Simulation summary

crystal; space group; lab value; theory; result
Sr2MnGaO5; Cmc21; Sr2MnGaO5 (Ima2): volume 13.39 Å³/atom (diffraction); DFT (r2SCAN); average volume per atom 12.9 Å3/atom
Cu2CdSiS4; I-42m; -; r2SCAN+rVV10; total magnetic moment per atom 0.00 μ_B/atom